Computed values

Experiment gives SiSe2 (Ibam) a volume of 28.28 Å³/atom (diffraction). MACE-MPA-0 (machine-learned potential) predicts that tetragonal silicon diselenide (I4̄2d, No. 122) has a mean atomic volume of 27.5 Å3/atom.